DFT results

La2Pd2Au3 (C2/m) by PBEsol => heat of formation -0.76 eV atom⁻¹
LaRhZn (P6̄2m) by PBEsol => mean density of states in a window of roughly ±0.2 eV centred on E_F 0.500 states/eV per atom
Ti₃PtSi₄ (Pm), [001] axis strained uniaxially by -1.5% by LDA => mean density of states in a window of roughly ±0.2 eV centred on E_F 0.642 states/eV per atom
Au₆NiBi (P4/mmm), lattice fixed to that of Pd₆NiBi by OFR2 => mean density of states in a window of roughly ±0.2 eV centred on E_F 0.354 states/eV per atom
MnSnCl₆ (P312) by MACE-MPA-0 (machine-learned potential) (remark: not the ground state) => G_VRH 15.50 GPa, VRH Young's modulus 39.66 GPa, C11 51.44 GPa, C12 20.34 GPa, C13 17.40 GPa, C33 56.63 GPa
SrHfF₆ (R3̄) by PET-MAD-S 1.6 (machine-learned potential) => volume 21.3 Å3/atom; vs expt.: SrHfF6 (P21/c): volume = 15.94 Å³/atom (293 K, diffraction)
C₈H₉NSe (P1̄) by HSE06+D3(BJ) (remark: doubtful: the cell isn't fully relaxed) => wavenumber of the lowest-lying optical phonon at the Brillouin zone centre (negative if imaginary) 46.10 1/cm
Ga₂AlN₂P (Imm2) by r2SCAN => heat of formation -0.65 eV atom⁻¹
LaCsSe₂ (R3̄m) by SCAN+rVV10 => calculated E_g 2.47 eV
GaIn₃AlN₅ (R3m), lattice fixed to that of ScIn₃AlN₅ by r2SCAN => C33 289.1 GPa, C44 57.65 GPa, Hill-averaged Poisson ratio 0.274, v_L (polycrystal) 6.092 km/s, polycrystalline transverse sound velocity 3.399 km/s, θ_D from the mean sound velocity 463.9 K
PtPd₂NiGe₄ (Pm) by SOGGA11 => volume 16.0 Å3/atom
Ag₇Au₂Sn₃ (P3m1) by r2SCAN => calculated E_g 0.00 eV
RuCo4Ni (Amm2) by r2SCAN => mean density of states in a window of roughly ±0.2 eV centred on E_F 0.894 states/eV per atom, spin polarization near the Fermi level -35.15 %, highest spin magnetic moment among all atomic sites 1.893 Bohr magnetons
RbKC₂ (Cc) by PBEsol => energy difference ΔE with respect to the Pmmn ordered configuration 22.31 meV atom⁻¹
CsNa2PSe4 (I-42m) by HSE06 => heat of formation -0.91 eV atom⁻¹
In₃Al₃P₂As₄ (P3m1) by optB88-vdW => calculated E_g 0.30 eV